| formula | space group | system | functional | remark | result | experiment |
|---|---|---|---|---|---|---|
| Ni3Ge4 | C2/m, no. 12 | - | PBEsol | - | N(E) within ~0.2 eV of E_F 0.390 states/eV per atom; Hill shear modulus 60.77 GPa; modulus of elasticity (Hill average) 160.0 GPa; ν_H 0.317; speed of sound (longitudinal, polycrystalline) 5.327 km s⁻¹; shear sound speed (polycrystalline) 2.760 km s⁻¹ | - |
| GaAlAg4B2S8 | C2, no. 5 | - | PET-OMAD-S (machine-learned potential) | - | volume 18.2 A^3/atom | - |
| HgZn4SeTe4 | R3m | (11-20) surface, 6.4 Å film | HISS | - | theoretical minimum direct band gap 2.577 eV | - |
| Sc5In4Ga | P4/mmm | neutral Sc-on-Ga antisite, 40-atom cell, from the pure elements | r²SCAN+SOC | doubtful: it includes the strain energy of another functional's geometry | E_form 1.59 eV | - |
| Ir2TaTi5 | P-4m2, no. 115 | Ir_Ti[0] (site 1 of 2), 32 atoms/cell | MS-PBEl | - | N(E) within ~0.4 eV of E_F 1.022 states/eV per atom | - |
| Ag8Cu | P-1 | (001) surface, 12.2 Å film | r²SCAN | - | N(E) within ~0.2 eV of E_F 0.261 states/eV per atom | - |
| Mn3Pt5 | P2/m | neutral H interstitial, 32-atom cell | PBEsol | - | N(E) within ~0.4 eV of E_F 0.636 states/eV per atom; net magnetic moment of the simulation cell (spin only) 0.088 μB; maximum spin magnetic moment on a single atom 3.618 μB | - |
| Nb4Mn4Ni4Al3Ga | P-43m | - | PET-OMat-S (machine-learned potential) | - | volume 13.5 A^3/atom | - |
| Pb3Sn2STe4 | R3m | - | PBEsol | - | formation energy -0.36 eV/atom | - |
| In7GaP3As5 | P1 | neutral As vacancy (site 3 of 5), 32-atom cell, from the pure elements | r²SCAN+SOC | doubtful: it includes the strain energy of another functional's geometry | E_form 2.85 eV | - |
| MnNb8 | I4/mmm, no. 139 | N_i[0], 27 atoms/cell | HSE12s | doubtful | N(E) within ~0.4 eV of E_F 0.818 states/eV per atom | - |
| W2NbS3Te3 | Cm, no. 8 | As_S (site 2 of 3), 1-in-9 replacement | HISS | - | N(E) within ~0.4 eV of E_F 0.216 states/eV per atom | - |
| BeCdSSe | P3m1 | - | r²SCAN50 | - | theoretical maximum bandgap in the neighbourhood of the Fermi energy 4.424 eV; theoretical E_LUMO − E_HOMO 4.424 eV | - |
| Ga7P5Sb2 | Cm, no. 8 | Zn_Ga (site 3 of 7), 1-in-21 replacement | r²SCAN+rVV10 | - | ΔE_sub -0.05 eV | - |
| ZnWNb6 | I4/mmm, no. 139 | V_W[0], pure-element reservoirs, 32-atom supercell | r²SCAN+SOC | - | E_form 2.15 eV | - |
| Cu7Co | P2/m, no. 10 | Ni_Cu (site 4 of 5), 1-in-28 replacement | PET-OMat-S (machine-learned potential) | - | ΔE_sub -0.06 eV | - |
| Zn2Cd3SeTe4(100) slab | I-4m2, no. 119 | slab thickness = 8.8 Å | LDA | - | theoretical E_g 1.32 eV | - |
| chalcostibite CuSbS2 | - | Ga_Sb, 1-in-8 replacement | HSE06 | doubtful: it includes the strain energy of another functional's geometry | ΔE_sub -0.71 eV | - |
| Rh2CoFeAs4 | Cc, no. 9 | - | PBEsol | - | formation energy -0.40 eV/atom | - |
| InPdPtSc | F-43m, no. 216 | Tl_In, 1-in-8 replacement | r²SCAN | - | lattice parameter a 6.545 angstrom; average of the 8 shortest interatomic distances from the doping site 2.887 angstrom; relative variation of the volume per atom 0.394 % | - |
| Al2GaIn3N6(100) slab | C2, no. 5 | slab thickness = 9.9 Å | HSE06 | - | EA 3.92 eV | - |
| Ca2RbCl5 | Immm, no. 71 | V_Cl[0] (3-fold site), pure-element reservoirs, 32-atom supercell | SevenNet-l3i5+D3(BJ) (machine-learned potential) | - | E_form 2.84 eV | - |
| InAl2GaAs2Sb2 | Cm | - | r²SCAN | - | m_e* 0.12 m₀ | - |
| Ag2InGaTe4 | I-42m | (100) surface, 12.5 Å film | HSE06 | - | theoretical E_g 1.25 eV | AgGa0.5In0.5Te2 (alloy, I-42d): band gap 1.16 eV (film, 295 K, optical absorption edge) |
| Cu6Ba3SiGe2 | C2/m, no. 12 | - | SevenNet-l3i5 (machine-learned potential) | - | shear sound speed (polycrystalline) 1.859 km s⁻¹; θ_D from elastic constants 220.9 K | - |
| In8N5P3 | Pm, no. 6 | H_i[0], 32 atoms/cell | r²SCAN | - | maximum change in position of a host atom 0.593 angstrom | - |
| MgCdO2 | Pmmn | neutral O vacancy (next to 4 Cd and 2 Mg), 32-atom cell, from the pure elements | optB86b-vdW | doubtful: it includes the strain energy of another functional's geometry | E_form 3.72 eV | - |
| MoWNb2 | - | film with its surfaces parallel to the (110) planes, around 9 Å in thickness | WC | - | N(E) within ~0.2 eV of E_F 0.887 states/eV per atom | - |
| HgSrAs2O7 | P-1, no. 2 | S_O (site 3 of 7), S doping level: 7.14% | r²SCAN0+SOC | - | theoretical maximum bandgap in the neighbourhood of the Fermi energy 3.708 eV; theoretical E_LUMO − E_HOMO 3.708 eV | - |
| Tb2Ni2Sn | P4/mbm | (100) surface, 3.6 Å film | PBEsol | - | theoretical E_g 0.00 eV | - |
| MgBa2SbO6 | Fm-3m, no. 225 | P_Sb, 1-in-4 replacement | SCAN+rVV10 | doubtful: the average over energy may be far from the value at the Fermi level itself, and can even change the other way | N(E) within ~0.4 eV of E_F 0.543 states/eV per atom | - |
| RhIrMnHf | F-43m, no. 216 | - | r²SCAN | - | N(E) within ~0.4 eV of E_F 0.320 states/eV per atom; spin polarization near the Fermi level 20.12 %; maximum spin magnetic moment on a single atom 4.163 μB | - |